Benchmark for YbGa4 (C2/m)

Volume. In the lab it is 19.96 Å³/atom (293 K, diffraction). Calculations give 19.34 Å³/atom with r²SCAN.